{"formula": "TaMoN", "sg": "P4/nmm, no. 129", "xc": "SevenNet-l3i5 (machine-learned potential)", "cell volume per atom [Å³/atom]": 12.6, "observed": "volume 12.34 Å³/atom (diffraction)"}
{"formula": "ordered Sc0.5In0.5N", "sg": "Pmc2_1, no. 26", "xc": "r²SCAN", "cell volume per atom [Å³/atom]": 14.9}
{"formula": "1T-palladium disulfide", "xc": "rVV10", "cell volume per atom [Å³/atom]": 18.3, "observed": "PdS2 (Pbca): volume 18.99 Å³/atom (diffraction)"}
{"formula": "Ba2IrCuS5O", "sg": "Cm", "xc": "GGA-PBEsol", "cell volume per atom [Å³/atom]": 19.8}
{"formula": "MgTaCu4", "sg": "F-43m", "xc": "GGA-PBEsol", "cell volume per atom [Å³/atom]": 13.4}
{"formula": "antiperovskite Ba3SnO", "sg": "Pm-3m, no. 221", "xc": "r2SCAN+D3(BJ)", "cell volume per atom [Å³/atom]": 32.6, "observed": "volume 32.34 Å³/atom (diffraction)"}
{"formula": "Ag3VSe4", "sg": "P-43m, no. 215", "xc": "SevenNet-l3i5 (machine-learned potential)", "cell volume per atom [Å³/atom]": 30.8}
{"formula": "Cr12Pd3Rh", "sg": "Fm-3, no. 202", "xc": "GGA-PBEsol", "cell volume per atom [Å³/atom]": 12.1}
{"formula": "ordered Sn0.125Ge0.25Si0.625", "sg": "P-42m, no. 111", "xc": "r2SCAN-L", "cell volume per atom [Å³/atom]": 22.4}
{"formula": "Cs3RbNa2As2", "sg": "P3m1", "xc": "HSE06", "cell volume per atom [Å³/atom]": 40.7}
{"formula": "ordered K1.75Rb0.25PdSSe", "sg": "P1, no. 1", "xc": "r²SCAN", "cell volume per atom [Å³/atom]": 26.0}
{"formula": "ordered Mg0.5Zn0.5Te", "sg": "Fdd2, no. 43", "xc": "PET-OMat-S+D3(BJ) (machine-learned potential)", "cell volume per atom [Å³/atom]": 30.6}
{"formula": "Ga2S2Te", "sg": "R-3m, no. 166", "xc": "LDA", "cell volume per atom [Å³/atom]": 20.6}
{"formula": "IrNiPd4", "sg": "Amm2, no. 38", "xc": "r²SCAN", "cell volume per atom [Å³/atom]": 14.4}
{"formula": "SrCu3", "sg": "R-3m, no. 166", "xc": "MACE-MPA-0 (machine-learned potential)", "cell volume per atom [Å³/atom]": 20.4}
{"formula": "CeRh2B2C", "sg": "I4/mmm, no. 139", "xc": "GGA-PBEsol", "cell volume per atom [Å³/atom]": 12.3, "observed": "volume 12.52 Å³/atom (diffraction)"}
{"formula": "InAl4As4Sb", "sg": "Cm", "xc": "r²SCAN", "cell volume per atom [Å³/atom]": 25.2}
{"formula": "Zr2AlC", "sg": "Cmcm, no. 63", "xc": "GGA-PBEsol", "cell volume per atom [Å³/atom]": 17.0}
{"formula": "YAgS2", "sg": "C2, no. 5", "xc": "r²SCAN", "cell volume per atom [Å³/atom]": 22.2}
{"formula": "ordered Hf0.5Ti0.5Ag", "sg": "Cmm2, no. 35", "xc": "r2SCAN+SOC", "cell volume per atom [Å³/atom]": 18.1}
{"formula": "Ag4Al3", "sg": "R3m, no. 160", "xc": "GGA-PBEsol", "cell volume per atom [Å³/atom]": 16.3}
{"formula": "Cu11Al", "sg": "P-62m", "xc": "r2SCAN+D3(BJ)", "cell volume per atom [Å³/atom]": 11.4}
{"formula": "Ba4TeI4", "sg": "C2/m, no. 12", "xc": "GGA-PBEsol", "cell volume per atom [Å³/atom]": 44.0}
{"formula": "Ca2La2InSnGe4", "sg": "P2/m, no. 10", "xc": "BEEF-vdW", "cell volume per atom [Å³/atom]": 26.2}